1. VPBr in P63mc, Cl substituting for Br, 1 in 8: LDA (remark: doubtful: it includes the strain energy of another functional's geometry) substitution energy -0.45 eV
2. (1 0 0)-oriented B$_2$Te$_5$ surface in I4/m, d$_{slab}$ = 16.0 Å: PBEsol calculated smallest direct gap 0.735 eV
3. PbPTe3, S substituting for P in a sheet, 1 in 6: r2SCAN work function 4.46 eV
4. (1 0 0)-oriented Hf$_2$Zr$_2$AuCu surface in C2/m, d$_{slab}$ = 16.9 Å: PBEsol mean distance to the nearest neighbour 2.829 Å, distance between the film's outermost nuclei 14.93 Å, shortest distance between two atoms 2.751 Å
5. Ag$_{10}$Cu$_2$Sn$_3$Sb in Pm, Sb$_\text{Sn}^{×}$ (site 3 of 3), supercell size: 32 atoms, reference: pure elements: PET-OMAD-S (machine-learned potential) defect formation energy 0.28 eV
6. (1 0 0)-oriented HfZr$_5$Au$_2$Ag surface in Fmm2, d$_{slab}$ = 6.9 Å: LDA work function 3.44 eV
7. C15 ZrFe2 in Fd-3m, Ta substituting for Zr, 25% Ta: MS2 (remark: doubtful: this method may have relaxed the cell to another structure than the given one) density of states within about 0.4 eV of the Fermi level 0.686 states/eV per atom, spin polarisation near the Fermi level 2.21 %, net spin moment of the cell 11.5 μB, largest spin moment on one atom 1.764 μB
8. GeSi2N4 in Cc, neutral Cu interstitial, 28-atom cell: PBE largest shift of a host atom 0.543 Å
9. beta-copper(I) tetraiodomercurate(II), (1 0 1) surface plane, d$_{slab}$ = 16.2 Å: r2SCAN surface energy 0.11 J/m2
10. In6SbAs2P3 in P31m, (10-10) surface, 6.5 Å film: revPBE+D3(BJ) ionization energy 5.00 eV
11. nickel monosilicide (NiSi), (001)-oriented slab, t ≈ 11 Å, outermost Ni atoms replaced with Pt: PBE work function 4.83 eV
12. rhombohedral perovskite BiAlO$_3$: HSE06@PBE calculated widest gap near the Fermi level 3.915 eV, calculated gap between filled and empty levels 3.915 eV
13. PbMgSeTe in R3m, Mg$_\text{i}^{×}$, supercell size: 28 atoms, reference: pure elements: LDA (remark: doubtful: it includes the strain energy of another functional's geometry) defect formation energy 0.89 eV
14. rhombohedral antimony in R-3m, N$_\text{i}^{×}$, -2% biaxial strain in the (0001) plane, 32-atom supercell: PBEsol density of states within about 0.4 eV of the Fermi level 0.312 states/eV per atom
15. löllingite-type ruthenium diarsenide, Rh$_\text{Ru}$, site fraction 1/8: PBE calculated widest gap near the Fermi level 0.268 eV, calculated gap between filled and empty levels 0.000 eV; vs experiment: undoped RuAs2 (Pnnm): band gap = 0.69 eV (powder, temperature-dependent resistivity)
16. In4Se3S in P3m1, neutral Se vacancy (site 1 of 3), 32-atom cell: PBE+D3(BJ) calculated widest gap near the Fermi level 0.434 eV, calculated gap between filled and empty levels 0.434 eV